Calculated properties

At the DFT (PBEsol) level, Mg2Zn3S2Se3 in Imm2 (+1% isotropic strain within the (010) plane) shows a volume of 22.7 Å³ per atom.

At the WC level, Li2HCl in R-3m (+3% isotropic strain within the (0001) plane) shows a mean electron effective mass of 0.48 electron masses.

At the DFT-LDA level, the tantalum silicide TaSi in Cmmm shows a density of states within about 0.2 eV of the Fermi level of 0.419 states/eV per atom and a mean Fermi velocity of 8.231 10⁵ m/s.

At the DFT (r2SCAN) level, the chromium cobalt sulfide CrCo3S4 in P-43m (-1% isotropic strain within the (001) plane) shows a volume of 16.2 Å³ per atom.

According to DFT (r2SCAN), CdZn2Bi2 in P-3m1 has a density of states within about 0.2 eV of the Fermi level of 0.278 states/eV per atom.

According to GFN1-xTB (tight binding), zirconium trisulfide (ZrS3) in P21/m (-2.25% [001] uniaxial strain) (remark: doubtful: it relaxed to a cell whose proportions differ from the given one's by over 8%) has a hole mass (harmonic mean over directions) of 1.415 m_e, an energy relative to the unstrained cell of 1.679 meV/atom and a uniaxial stress, positive in tension of -1.272 GPa. Experiment gives unstrained ZrS3 (P21/m) a hole mass of 0.49 m_e (along a, nano-ARPES).

According to hybrid DFT (HSE06), ordered Cd0.5Zn0.5S in Amm2 has a calculated smallest direct gap of 1.727 eV and a median energy of the optical transitions of 6.146 eV.

According to DFT (r2SCAN), Cu2FeGeSe4 in Pmn21 (remark: not the ground state; doubtful: so small a gap may close between the k-points) has a calculated band gap of 0.05 eV.